At the LDA level, CuSnO2 (P4mm, tetragonal) (+4.5% strain applied along the [001] axis) shows a density of states within about 0.2 eV of the Fermi level of 0.408 states/eV per atom and a mean Fermi velocity of 3.391 10⁵ m/s.
According to SCAN, GePb3 (P-4m2, tetragonal) (2 GPa) (remark: doubtful) has a mean Fermi velocity of 6.247 10⁵ m/s.
According to PBEsol, ordered Hf0.25Zr0.75S2 (Cmmm, orthorhombic) has a formation energy of -1.3 eV/atom.
At the LDA (VWN) level, α-cesium lead iodide shows a hole mass (harmonic mean over directions) of 0.135 m_e.
At the revPBE+D3(BJ) level, 2H delafossite copper indium oxide (+3.6% biaxial strain parallel to (0001)) shows a lowest optical phonon at the zone centre (negative if imaginary) of 31.04 cm⁻¹.
According to GLLB-SC, MgZn2O3 (P3m1, trigonal) has a mean electron effective mass of 0.32 m_e.
At the PBE level, NiCo3Si8 (Cmmm, orthorhombic) ((010)-plane biaxial strain: +1.6%, cell clamped out of plane) shows a density of states within about 0.4 eV of the Fermi level of 0.289 states/eV per atom, an energy relative to the unstrained cell of 7.335 meV/atom and a mean in-plane stress, positive in tension of 5.545 GPa.
According to HSE03, a sheet of PbBi2Te4 has a calculated band gap of 1.3 eV.
At the PET-MAD-S 1.6 (machine-learned potential) level, ordered In0.2Ga0.4Al0.4P (R3m, rhombohedral) (+3% biaxial strain parallel to (11-20)) shows an energy relative to the unstrained cell of 18.96 meV/atom and a mean in-plane stress, positive in tension of 4.558 GPa.
At the PBEsol+U level, MgInAlO4 (R3m, rhombohedral) shows a lowest optical phonon at the zone centre (negative if imaginary) of 117.6 cm⁻¹.
According to PBEsol, AgAuS (Cmcm, orthorhombic) has a formation energy of 0.1 eV/atom.
According to PET-OMAD-S (machine-learned potential), θ-alumina (C2/m, monoclinic) (+1% strain applied along the [010] axis) has a volume of 9 Å³/atom. In the lab, unstrained Al2O3 (C2/m) shows a volume of 9.37 Å³/atom (diffraction).
At the PBE level, PtNiGeSi (P21/m, monoclinic) (under +6.75% shear between [001] and [010]) shows a density of states within about 0.2 eV of the Fermi level of 0.373 states/eV per atom, an energy relative to the unstrained cell of 12.11 meV/atom and a shear stress of 3.866 GPa.
According to PBEsol, BiAlO3 (R3m) (-3% biaxial strain in the (0001) plane) has a calculated band gap of 2.5 eV.
At the PBE level, InGaAlN3 (Cm, monoclinic) (+2.4% biaxial strain parallel to (010)) shows a longest distance from Al to its first shell of neighbours of 2.005 Å and a strain normal to the (010) plane of -1.400 %.
At the PBEsol level, VW2 (Fmmm, orthorhombic) (+1.6% biaxial strain parallel to (001)) shows a volume of 15 Å³/atom.
According to PET-OMAD-S (machine-learned potential), W2CAl (R-3m, rhombohedral) (remark: without LO-TO splitting) has a highest zone-center phonon frequency of 733 cm-1.
At the LDA level, TiSeTe (P-6m2) shows a density of states within about 0.2 eV of the Fermi level of 0.627 states/eV per atom.
At the MACE-MPA-0 (machine-learned potential) level, Cd4As2Se (P-6m2, hexagonal) shows a shear modulus (Hill average) of 11.12 GPa, a Young's modulus (Hill average) of 30.44 GPa, an elastic constant C11 of 58.55 GPa, an elastic constant C12 of 40.06 GPa, an elastic constant C13 of 18.71 GPa and an elastic constant C33 of 75.07 GPa.
At the PBE level, SnSiCO6 (P2, monoclinic) shows a mean distance from the Sn site to its 4 nearest neighbours of 1.981 Å.
At the MACE-MPA-0 (machine-learned potential) level, Ge5Si7 (P3m1, trigonal) (remark: without LO-TO splitting) shows a highest zone-center phonon frequency of 391 cm-1.
At the PET-MAD-S 1.6+D3(BJ) (machine-learned potential) level, ordered In0.6Ga0.2Al0.2Sb (Cm, monoclinic) shows a lowest optical phonon at the zone centre (negative if imaginary) of 41.06 cm⁻¹.
According to PBEsol, ScAuCdAl (F-43m, cubic) has a density of states within about 0.2 eV of the Fermi level of 0.339 states/eV per atom and a mean Fermi velocity of 7.110 10⁵ m/s.
At the PBE level, LaAsTe3 (P21/m, monoclinic) (+3% strain applied along the [100] axis) shows a volume of 32 Å³/atom.